Simulation summary

Within PBE, HfTi3 (space group Pmmm) is found to have a unit cell dimension a of 3.015 Å, a unit cell dimension b of 4.087 Å, a c-axis length of 6.075 Å, a ρ_calc of 7.145 g/cm3 and a ⟨d_NN⟩ of 2.888 Å.
Si2As3PO14 (space group P1, #1) (+1% biaxial strain in the (001) plane) was studied in PBEsol, where its unit cell dimension a equals 4.539 Å, its unit cell dimension b equals 6.557 Å, its c-axis length equals 7.338 Å, its ρ_calc equals 4.213 g/cm3, its ⟨d_NN⟩ equals 1.662 Å and its min. Si–1NN distance equals 1.768 Å.
Rb2PbCuBr6 (space group P4/mmm) (at 1.5 GPa) was studied in PBE, where its unit cell dimension a equals 5.609 Å, its c-axis length equals 10.63 Å, its ρ_calc equals 4.575 g/cm3, its ⟨d_NN⟩ equals 2.853 Å and its ⟨d⟩ from the Cu site to its 2 NNs equals 2.426 Å.
Within r²SCAN, Pd6AlBBi (space group P-6, #174) (-2.4% uniaxial strain along [0001]) is found to have a unit cell dimension a of 7.132 Å, a c-axis length of 3.057 Å, a ρ_calc of 10.92 g/cm3, a ⟨d_NN⟩ of 2.408 Å, a min. Pd–1NN distance of 2.222 Å and a longest Pd–X distance (X = first-shell neighbor) of 2.489 Å.
ordered Hf0.75Ti0.25S2 (space group P2/m, #10) (+0.75% biaxial strain in the (001) plane) was studied in PBE+D3(BJ), where its unit cell dimension a equals 6.184 Å, its unit cell dimension b equals 3.575 Å, its c-axis length equals 11.36 Å, its ρ_calc equals 5.550 g/cm3, its ⟨d_NN⟩ equals 2.498 Å and its min. Hf–1NN distance equals 2.529 Å.
MnCoPtNi (space group Pmmm, #47) (+1.5% biaxial strain in the (001) plane) was studied in PBEsol, where its unit cell dimension a equals 3.642 Å, its unit cell dimension b equals 3.664 Å, its c-axis length equals 3.627 Å, its ρ_calc equals 12.61 g/cm3, its ⟨d_NN⟩ equals 2.570 Å and its min. Pt–1NN distance equals 2.570 Å.
Within PBE, a sheet of GeSb2SeTe3 is found to have a unit cell dimension a of 4.208 Å, a ⟨d_NN⟩ of 2.955 Å and a distance between the outermost atomic planes of 10.90 Å.
Within PBE+D3(BJ), ordered SnS0.5Se1.5 (space group P3m1, #156) (+1% biaxial strain in the (0001) plane) is found to have a unit cell dimension a of 3.835 Å, a c-axis length of 11.78 Å, a ρ_calc of 5.605 g/cm3, a ⟨d_NN⟩ of 2.697 Å, a min. Sn–1NN distance of 2.638 Å and a longest Sn–X distance (X = first-shell neighbor) of 2.731 Å.
Within PBE, Al3BN4 (space group P3m1, #156) is found to have a unit cell dimension a of 3.011 Å, a c-axis length of 19.43 Å, a ρ_calc of 3.217 g/cm3 and a ⟨d_NN⟩ of 1.770 Å.
Within LDA, a freestanding sheet of ordered W0.5Mo0.5Se2 is found to have a unit cell dimension a of 3.244 Å, a unit cell dimension b of 5.619 Å, a ⟨d_NN⟩ of 2.501 Å and a distance between the outermost atomic planes of 3.317 Å.
Within PBE, ReO3-type WO3 (-1.2% uniaxial strain along [111]) is found to have a unit cell dimension a of 3.823 Å, a ρ_calc of 6.889 g/cm3, a ⟨d_NN⟩ of 1.912 Å, a min. W–1NN distance of 1.912 Å, a longest W–X distance (X = first-shell neighbor) of 1.912 Å and a mean strain normal to the load axis of 0.440 %. Experimentally, unstrained WO3 (P21/c) has a density of 7.16 g/cm³ (specific gravity). Experimentally, unstrained WO3 (Pm-3m) has a = 3.772 Å (powder).
ordered In0.75Ga0.25Se0.5S0.5 (space group P3m1, #156) was studied in PBE+D3(BJ), where its unit cell dimension a equals 3.888 Å, its c-axis length equals 16.21 Å, its ρ_calc equals 4.979 g/cm3, its ⟨d_NN⟩ equals 2.553 Å, its min. Ga–1NN distance equals 2.511 Å and its longest Ga–X distance (X = first-shell neighbor) equals 2.628 Å.
ZnSnO3 (space group R3c, #161) (+0.75% uniaxial strain along [0001]) was studied in PBE, where its unit cell dimension a equals 5.340 Å, its c-axis length equals 14.33 Å, its ρ_calc equals 6.534 g/cm3, its ⟨d_NN⟩ equals 2.034 Å, its min. Zn–1NN distance equals 2.024 Å and its longest Zn–X distance (X = first-shell neighbor) equals 2.024 Å. When unstrained ZnSnO3 (R3c) is measured, a = 5.262, c = 14.003 Å (powder).
Within PBE, chalcopyrite CuInSe2 (+1% biaxial strain in the (110) plane) is found to have a unit cell dimension a of 5.878 Å, a c-axis length of 11.94 Å, a ρ_calc of 5.417 g/cm3, a ⟨d_NN⟩ of 2.507 Å, a min. In–1NN distance of 2.663 Å and a longest In–X distance (X = first-shell neighbor) of 2.671 Å. In the lab, unstrained CuInSe2 (chalcopyrite, I-42d) shows a = 5.785, c = 11.57 Å (298 K) and a density of 5.77 g/cm³.
Cu6PtGa (space group P4/mmm, #123) (-1% biaxial strain in the (110) plane) was studied in PBE, where its unit cell dimension a equals 3.761 Å, its c-axis length equals 7.247 Å, its ρ_calc equals 10.47 g/cm3, its ⟨d_NN⟩ equals 2.602 Å, its min. Pt–1NN distance equals 2.629 Å and its longest Pt–X distance (X = first-shell neighbor) equals 2.687 Å.
tetragonal perovskite BaTiO3 (-0.75% biaxial strain in the (001) plane) was studied in PBEsol, where its unit cell dimension a equals 3.930 Å, its ρ_calc equals 6.152 g/cm3, its ⟨d_NN⟩ equals 2.079 Å, its min. O–1NN distance equals 1.842 Å and its longest O–X distance (X = first-shell neighbor) equals 1.971 Å. Experiment gives unstrained BaTiO3 (P4mm) a = 3.999, c = 4.022 Å (diffraction) and a density of 6.02 g/cm³ (300 K).